* RhGeAs in Pmn21, no. 31: DFT (r2SCAN) volume 16.9 Å3/atom
* Ti3Ta2N6 in I-4m2, no. 119: DFT (r2SCAN) volume 10.0 Å3/atom
* Gd2Sb in I4/mmm, no. 139: DFT (r2SCAN) volume 29.2 Å3/atom
* Mg(BF4)I in P42/mbc: DFT (r2SCAN) volume 17.3 Å3/atom
* YTiGe in P4/nmm, no. 129, NM calculation: DFT (r2SCAN) volume 21.0 Å3/atom; vs expt.: YTiGe (P4/nmm): volume = 20.85 Å³/atom (diffraction)
* Ho4CoNi3 in Pm, no. 6: DFT (r2SCAN) volume 19.6 Å3/atom
* MnFe4F15 in C2, no. 5: r2SCAN+U volume 12.6 Å3/atom
* Cs2AgRuCl6 in Fm-3m, no. 225: r2SCAN+rVV10 volume 26.1 Å3/atom
* Rb3RhO3 in Cmcm, no. 63: DFT (r2SCAN) volume 22.6 Å3/atom
* Ba4CaTl2Sb in I4/mcm, no. 140: r2SCAN+rVV10 volume 39.9 Å3/atom
* Ba2TmNbO6 in I4/m: DFT (PBE) volume 15.1 Å3/atom
* MnPt2 in Pnma, no. 62: DFT (r2SCAN) volume 14.9 Å3/atom
* YTi6Cl16 in Pnnm, no. 58: r2SCAN+rVV10 volume 21.7 Å3/atom
* M-YNbO4: hybrid DFT (HSE06) volume 12.2 Å3/atom; vs expt.: volume = 12.36 Å³/atom (diffraction)
* BaPb2Cl6 in P-62c: r2SCAN+rVV10 volume 26.1 Å3/atom
* MoOsIr in P21/m, no. 11: DFT (r2SCAN) volume 14.5 Å3/atom
* TlOs2O4(PO4) in C2, no. 5: DFT (r2SCAN) volume 13.7 Å3/atom
* PbAu2S2 in C2/c, no. 15: r2SCAN+rVV10 volume 24.1 Å3/atom
* LiBeN in P4/nmm, no. 129: DFT (PBE) volume 7.3 Å3/atom; vs expt.: LiBeN (P21/c): volume = 8.58 Å³/atom (diffraction)
* Ba3Hf2ZrO9 in P63/mmc: hybrid DFT (HSE06) volume 15.2 Å3/atom
* Tl2HgSnTe4 in I-42m, no. 121: DFT (r2SCAN) volume 33.9 Å3/atom; vs expt.: volume = 31.54 Å³/atom (175 K, diffraction)
* SrYb in Fd-3m, no. 227: DFT (r2SCAN) volume 44.6 Å3/atom
* chalcopyrite ZnSnAs2 in I-42d, no. 122: DFT (PBE) volume 26.3 Å3/atom; vs expt.: volume = 25.04 Å³/atom (diffraction)
* Li4Ba3Sn8 in C2/m, no. 12: DFT (r2SCAN) volume 28.5 Å3/atom